{"formula": "GeS2", "sg": "Ibam, #72", "xc": "MS1", "CBM effective mass [m_0]": 0.63}
{"formula": "Ba2FePtO6", "sg": "Fm-3m, #225", "case": "+1.6% biaxial strain in the (110) plane", "xc": "r2SCAN meta-GGA", "density [g/cm3]": 7.755, "⟨d_NN⟩ [Å]": 2.177, "smallest first-neighbour distance of oxygen [Å]": 2.016, "maximum first-shell O–neighbour separation r_max [Å]": 2.065, "out-of-plane strain ε_⊥ for the (110) orientation [%]": -1.151}
{"formula": "VHfTaTe6", "sg": "R3", "xc": "rev-vdW-DF2", "volume per atom [Å^3/atom]": 27.4}
{"formula": "Mg2NiO4", "sg": "Cmmm", "xc": "DFT-LDA", "hole effective mass m_h* harmonically averaged over directions [m_0]": 3.292}
{"formula": "CuAu-ordered CuInS2", "case": "+1% uniaxial strain along [110]", "xc": "r2SCAN meta-GGA", "volume per atom [Å^3/atom]": 21.2, "expt.": "unstrained CuInS2 (I-42d): volume 21.04 Å³/atom (diffraction)"}
{"formula": "NbV2S2Se4", "sg": "P3m1, #156", "case": "spins alternating (11-20) planes", "xc": "rev-vdW-DF2", "remark": "doubtful", "magnetic moment per atom [μ_B/atom]": 0.00}
{"formula": "La4HF3Cl8", "sg": "Imm2, #44", "xc": "HSE06+D3", "lattice parameter along the a axis [Å]": 4.125, "unit cell dimension b [Å]": 26.19, "cell length c [Å]": 7.169, "density [g/cm3]": 3.846, "⟨d_NN⟩ [Å]": 2.659, "smallest first-neighbour distance of hydrogen [Å]": 2.329}
{"formula": "Hf2Ni2Au", "sg": "P4/mbm, #127", "xc": "SevenNet-l3i5 (machine-learned potential)", "bulk modulus [GPa]": 161}
{"formula": "CdAg3", "sg": "Pnma, #62", "xc": "DFT (PBEsol)", "density of electronic states g(E) within roughly 0.4 eV on either side of the Fermi level [states/eV per atom]": 0.278, "total-energy difference E − E_Pm-3m [meV atom⁻¹]": 9.44}
{"formula": "Cs2LiAlH6", "sg": "Fm-3m, #225", "case": "on the lattice of Rb2LiAlH6", "xc": "HSE06 hybrid DFT", "theoretical E_gap [eV]": 3.52}
{"formula": "LaCoZn3", "sg": "Pm-3m, #221", "case": "at 15 GPa", "xc": "r2SCAN meta-GGA", "density of electronic states g(E) within roughly 0.2 eV on either side of the Fermi level [states/eV per atom]": 0.553}
{"formula": "Mg6SnSiNF", "sg": "F-43m", "case": "-1.6% uniaxial strain along [111]", "xc": "revTPSS", "strain energy [meV atom⁻¹]": 1.718, "tension-positive uniaxial stress [GPa]": -1.823}
{"formula": "Ag3P11", "sg": "Cm", "case": "+1% biaxial strain in the (100) plane", "xc": "DFT (PBEsol)", "strong optical absorption onset E_onset at 10 μm⁻¹ [eV]": 1.669, "reflectance R at λ = 589 nm [%]": 43.06, "refractive index n (λ = 589 nm)": 4.459, "589 nm extinction coefficient": 1.236, "refractive index n (λ = 193 nm)": 1.672, "193 nm extinction coefficient": 2.290}
{"formula": "Ni3Ag6InSb", "sg": "Cm, #8", "case": "-0.5% uniaxial strain along [010]", "xc": "SOGGA", "density of electronic states g(E) within roughly 0.4 eV on either side of the Fermi level [states/eV per atom]": 0.538}
{"formula": "Rh3PO7", "sg": "R3m, #160", "xc": "TM", "remark": "doubtful: the average over energy may be far from the value at the Fermi level itself, and can even change the other way", "density of electronic states g(E) within roughly 0.4 eV on either side of the Fermi level [states/eV per atom]": 0.496}
{"formula": "Pb2CdZnSe4", "sg": "Pm, #6", "xc": "DFT (PBEsol)", "hole effective mass m_h* harmonically averaged over directions [m_0]": 0.549}
{"formula": "V3WFe2", "sg": "P4/mmm", "xc": "MACE-MPA-0 (machine-learned potential)", "remark": "without LO-TO splitting", "top zone-centre optical mode [cm⁻¹]": 295}
{"formula": "CdHgSe2", "sg": "P4/mmm, #123", "case": "at 1 GPa", "xc": "DFT (PBEsol)", "density of electronic states g(E) within roughly 0.4 eV on either side of the Fermi level [states/eV per atom]": 0.388}
{"formula": "MgCd3Zr4Bi4", "sg": "Amm2", "xc": "r2SCAN meta-GGA", "volume per atom [Å^3/atom]": 25.2}
{"formula": "PbCdSnSe3", "sg": "P3m1, #156", "xc": "PET-OMAD-S (machine-learned potential)", "remark": "without LO-TO splitting", "top zone-centre optical mode [cm⁻¹]": 167}
{"formula": "Pt12CuNi2", "sg": "I4/m, #87", "xc": "SevenNet-0 (machine-learned potential)", "arithmetic mean of the Voigt and Reuss shear moduli [GPa]": 44.23, "E_Hill [GPa]": 124.2, "elastic stiffness coefficient c11 [GPa]": 265.8, "elastic stiffness coefficient c12 [GPa]": 179.5, "elastic stiffness coefficient c13 [GPa]": 200.7, "elastic stiffness coefficient c33 [GPa]": 240.1}
{"formula": "Zr3NbTi2Ge4", "sg": "Amm2", "case": "-1.6% biaxial strain in the (100) plane", "xc": "DFT (PBEsol)", "reflectance R at λ = 589 nm [%]": 50.47, "refractive index n (λ = 589 nm)": 3.499, "589 nm extinction coefficient": 2.831, "refractive index n (λ = 193 nm)": 2.158, "193 nm extinction coefficient": 2.763}
{"formula": "Zr3PdNi3As4", "sg": "Pm", "xc": "SCAN", "remark": "doubtful: it includes the strain energy of another functional's geometry", "enthalpy of formation [eV atom⁻¹]": -0.90}
{"formula": "Ta4V5", "sg": "P-3m1, #164", "xc": "r2SCAN meta-GGA", "lowest optical phonon frequency at Γ (imaginary shown as negative) [cm⁻¹]": 56.39}
{"formula": "Sr2FeNbO6", "sg": "Fm-3m, #225", "xc": "WC", "density of electronic states g(E) within roughly 0.2 eV on either side of the Fermi level [states/eV per atom]": 0.566, "near-E_F spin polarization [%]": -58.68, "maximum site-projected spin moment [Bohr magnetons]": 1.317}
{"formula": "Sc3Ga2Al2N7", "sg": "R3m, #160", "case": "+2.4% uniaxial strain along [11-20]", "xc": "r²SCAN+D3(BJ)-ATM", "hole effective mass m_h* harmonically averaged over directions [m_0]": 0.559, "strain energy [meV atom⁻¹]": 6.615, "tension-positive uniaxial stress [GPa]": 8.755}
{"formula": "Mg4Mn3S6Se", "sg": "R3m", "xc": "DFT (PBEsol)", "maximum site-projected spin moment [Bohr magnetons]": 4.324}
{"formula": "Fe3As2O8", "sg": "P-1, #2", "xc": "HISS", "maximum site-projected spin moment [Bohr magnetons]": 3.558}
{"formula": "DyNiAl2", "sg": "Cmcm, #63", "xc": "HSE06 hybrid DFT", "magnetic moment per atom [μ_B/atom]": 1.31}
{"formula": "Hf2TiTe6", "sg": "C2/m", "case": "+2% biaxial strain in the (100) plane", "xc": "rev-vdW-DF2", "density of electronic states g(E) within roughly 0.2 eV on either side of the Fermi level [states/eV per atom]": 0.354, "strain energy [meV atom⁻¹]": 2.726, "average in-plane normal stress (+ tensile, − compressive) [GPa]": 0.684}
{"formula": "C6H8Cl2N2Ni", "sg": "P2/c, #13", "xc": "r²SCAN+rVV10", "enthalpy of formation [eV atom⁻¹]": -0.28}
{"formula": "C10H7N3", "sg": "P-1", "case": "-1.2% biaxial strain in the (010) plane", "xc": "HSE06+D3(BJ)", "theoretical minimum direct energy gap [eV]": 3.076}